Simulation summary

Calculations on Sc2AgGeN4 (P-6m2) with SCAN (remark: doubtful: it includes the strain energy of another functional's geometry) yield a ΔE_f of -0.7 eV per atom. Calculations on Al2AsSb (P3m1) with DFT-LDA yield a C13 of 30.42 GPa, a C33 of 135.1 GPa, a C44 of 28.58 GPa, a ν_VRH of 0.264, an empirical Vickers hardness estimate of 5.356 GPa and a longitudinal acoustic velocity (polycrystalline average) of 5.182 km/s. Calculations on SnPbZr2O6 (Pmm2) with DFT (r2SCAN) yield a direction-averaged hole mass m_h (harmonic mean) of 0.605 m_e. Calculations on YLuAl2O6 (P-3m1) with MACE-MPA-0 (machine-learned potential) yield a min. optical phonon freq. at Γ (imag. as negative) of 95.71 cm^-1. With rigid-ion Morse (force field), we obtain for MgSiO3 perovskite a volume of 9 Å³ per atom. In the lab, it shows a volume of 8.12 Å³/atom (diffraction). With PBE+D3(BJ), we obtain for ordered MoS0.25Se1.75 (Pm) (ε_[100] = -1.2%, uniaxial) a direction-averaged hole mass m_h (harmonic mean) of 0.946 m_e, a strain energy per atom of 1.703 meV/atom and a uniaxial stress (tension positive) of -2.219 GPa. With DFT (PBE), we obtain for Mg3S2Se (P3m1) a computed min. direct gap of 2.771 eV. Calculations on Nb2CoCu (P4/mmm) with DFT (PBEsol) yield a net spin moment of 0.4 Bohr magnetons per atom. Calculations on AgCrS2 (C2/m) (-1.2% biaxial strain in the (001) plane) with DFT (PBEsol) yield a longest S–neighbour distance in the first coordination sphere of 2.343 angstrom and an out-of-plane strain ε_⊥ for the (001) orientation of 1.376 %. With SevenNet-l3i5 (machine-learned potential), we obtain for HfNbZrTiO8 (I-4) ((001)-plane biaxial strain: +1.2%) a volume of 11 Å³ per atom. With PW91, we obtain for zinc-blende AlN (at 3 gigapascals) an enthalpy referenced to the hexagonal wurtzite (WZ) structure of 21.96 meV/atom. Calculations on Zr2VRu3Si3 (Amm2) (ε_[001] = +3%, uniaxial) with DFT (PBEsol) yield a lattice parameter a of 3.561 angstrom, a cell length b of 11.08 angstrom, a unit cell dimension c of 6.820 angstrom, a volumetric mass density of 7.661 g/cc, a ⟨d_NN⟩ of 2.518 angstrom and a minimum first-shell distance around Si of 2.357 angstrom. Calculations on NbMoS3Se (P3m1) (at 2 gigapascals) with DFT-LDA yield a DOS within ~0.2 eV of E_F of 0.459 states/eV per atom. With WC, we obtain for AlBN2 (P3m1) ((0001)-plane biaxial strain: -1%) a strain energy per atom of 3.092 meV/atom and a mean in-plane stress σ_∥ (positive = tensile) of -6.108 GPa. With DFT (PBEsol), we obtain for Y2HfSiO7 (Cm) a volume of 14 Å³ per atom. Calculations on ordered GaSe0.75S0.25 (P3m1) with vdW-DF yield a direction-averaged hole mass m_h (harmonic mean) of 0.272 m_e.